Formula  Space group  Case  Functional  Remark  Result  measured
LiMnF<sub>3</sub>  R-3, no. 148  -  B3LYP  -  theoretical E<sub>g</sub> (direct) 5.802 eV; largest atomic spin magnetic moment 4.595 Bohr magnetons  -
half-Heusler ScNiSb  -  -  GW (G₀W₀@PBE)  -  theoretical bandgap 0.76 eV  band gap 0.38 eV (Arrhenius fit of resistivity)
NaAgH2S2  Pccm  -  mBJ  doubtful  directionally averaged hole effective mass (harmonic mean) 2.442 m₀  -
Ir3Ni5Ge2Si6  Pm  -2% biaxial strain in the (001) plane  DFT-PBE  -  near-Fermi-level density of states (DOS, window half-width ≈ 0.4 eV) 0.303 states/eV per atom; strain energy per atom 9.529 meV/atom; direction-averaged in-plane stress σ<sub>ip</sub> (positive for tension) -5.737 GPa  -
SnCdO<sub>2</sub>  Cmc2<sub>1</sub>, no. 36  external pressure of 1 GPa  GLLB-SC  -  theoretical E<sub>g</sub> (direct) 1.831 eV  -
MgZnB<sub>4</sub>C<sub>4</sub>  P2/m, no. 10  -  DFT-PBE  -  average Zn-site bond length (14 nearest neighbors) 2.460 Å  -
InGa2As2Sb  P3m1  -  PBE+D3(BJ)  -  compression modulus 53 GPa  -
TiO<sub>2</sub>-II  Pbcn, no. 60  under uniaxial strain of -1.5% in the [001] direction  rigid-ion Morse (force field)  without LO-TO splitting  highest optical phonon frequency at Γ 856 cm-1  unstrained TiO2 (rutile, P42/mnm): highest zone-centre phonon 826 cm⁻¹ (single crystal, B2g mode)
WSn2S6  P-3m1  -  DFT (LDA)  -  near-Fermi-level density of states (DOS, window half-width ≈ 0.2 eV) 0.170 states/eV per atom  -
HfZrTiN<sub>3</sub>  P3m1, no. 156  (0001) plane strained biaxially by -1.5%  DFT-PBEsol  -  strain along the (0001) plane normal 1.309 %  -
ZrNb5CN5  P3m1  +2% uniaxial strain along [11-20]  DFT-r2SCAN  -  V/N 11.1 A^3/atom  -
LuCoMnO<sub>4</sub>  R3m, no. 160  (0001) plane strained biaxially by -1.5%  DFT-PBE  -  total magnetic moment per atom 0.97 Bohr magnetons per atom  -
pyrite-type RuO<sub>2</sub>  -  -  DFT-PBEsol  -  heat of formation -1.11 eV atom⁻¹  RuO2 (P42/mnm): formation enthalpy -305.1 kJ/mol (298 K, Kubaschewski thermochemical tables)
B2 PdCu  -  -  DFT-PBEsol  doubtful: the average over energy may be far from the value at the Fermi level itself, and can even change the other way  near-Fermi-level density of states (DOS, window half-width ≈ 0.2 eV) 1.006 states/eV per atom  -
La<sub>2</sub>MnAlO<sub>6</sub>  P4/mmm, no. 123  -  DFT-PBE  doubtful: it includes the strain energy of another functional's geometry  heat of formation -2.86 eV atom⁻¹  -
CsRbOs<sub>4</sub>O<sub>12</sub>  I-4m2, no. 119  -  SevenNet-0 (machine-learned potential)  doubtful  V/N 15.0 A^3/atom  -
SnSi6C7  R3m  -2% biaxial strain in the (11-20) plane  MACE-MPA-0 (machine-learned potential)  -  strain energy per atom 13.47 meV/atom; direction-averaged in-plane stress σ<sub>ip</sub> (positive for tension) -9.780 GPa  -
Pb2MgSe2Te  P-3m1  -  DFT-r2SCAN  -  directionally averaged hole effective mass (harmonic mean) 0.230 m₀  -
Pt<sub>2</sub>NiAg<sub>2</sub>Cu<sub>7</sub>  Pmmm, no. 47  (001) plane strained biaxially by -1.2%  DFT-PBEsol  -  V/N 12.7 A^3/atom  -
CoNi<sub>3</sub>V<sub>8</sub>  Pm-3m, no. 221  -  PW91  -  near-Fermi-level density of states (DOS, window half-width ≈ 0.4 eV) 1.741 states/eV per atom; largest atomic spin magnetic moment 0.000 Bohr magnetons  -
Sn2GeSiO8  Cmm2  -1.5% biaxial strain in the (010) plane  MACE-MPA-0 (machine-learned potential)  -  V/N 10.4 A^3/atom  -
CsBiF<sub>4</sub>  R-3m, no. 166  external pressure of 1.5 GPa  DFT (LDA)  -  CBM effective mass 1.23 m₀  -
Ge<sub>2</sub>SSe  P2<sub>1</sub>/m, no. 11  (001) plane strained biaxially by +3.6%, remaining dimensions unchanged  DFT-r2SCAN  -  theoretical E<sub>g</sub> (direct) 1.404 eV  unstrained Ge2SSe (alloy, Pnma): smallest direct gap 1.38 eV (polarised absorption and photoreflectance)
HfPtSe4  P2/m  -  PBE+D3(BJ)  -  calculated density 8.522 g/cc; ⟨d<sub>NN</sub>⟩ 2.574 Å; length of lattice vector a 5.893 Å; b lattice parameter 3.739 Å; c lattice constant 6.101 Å; lattice angle β of the conventional cell 92.21 °  -
AlB2N3  C2/m  at 1 GPa  rev-vdW-DF2  -  theoretical bandgap 2.79 eV  -
Ta<sub>2</sub>NbGe<sub>6</sub>  C222, no. 21  -  WC  -  near-Fermi-level density of states (DOS, window half-width ≈ 0.2 eV) 0.379 states/eV per atom  -
zinc-blende GaP  F-43m, no. 216  -  PET-MAD-S 1.6 (machine-learned potential)  -  polycrystalline shear modulus in the Voigt-Reuss-Hill approximation 49.71 GPa; Young's modulus (Voigt–Reuss–Hill average) 123.0 GPa; stiffness matrix element C11 123.2 GPa; stiffness matrix element C12 55.55 GPa; stiffness matrix element C44 64.34 GPa; ν (Hill average) 0.237  shear modulus 55.3 GPa (isotropic average of measured elastic constants), Young's modulus 142 GPa, C11 141.2 GPa (cubic ZnS structure), C12 62.53 GPa (single crystal, 300 K), C44 70.47 GPa (zincblende, single crystal, 300 K, n-type, 1-8e16 cm-3), Poisson's ratio 0.307 (zincblende)
PdIr  R-3m, no. 166  (0001) plane strained biaxially by -1.2%  DFT-PBEsol  -  V/N 14.0 A^3/atom  -
Sn5SiGe6  P3m1  +2% biaxial strain in the (11-20) plane  GFN1-xTB (tight binding)  -  V/N 28.1 A^3/atom  -
MnCd<sub>2</sub>Zn<sub>3</sub>O<sub>6</sub>  P3m1, no. 156  -  PET-OMat-S (machine-learned potential)  without LO-TO splitting  highest optical phonon frequency at Γ 542 cm-1  -
hexagonal GaN  -  -  DFT-PBE  -  V/N 11.8 A^3/atom  volume 11.52 Å³/atom (diffraction)
PbSnSSe  Pm, no. 6  (001) plane strained biaxially by -3%  GLLB-SC  -  CBM effective mass 0.26 m₀  -